La2PdGa12 (P4/nbm): calculated and measured properties

Volume
- lab: 19.34 Å³/atom (diffraction)
- calculated, r2SCAN: 19.57 Å³/atom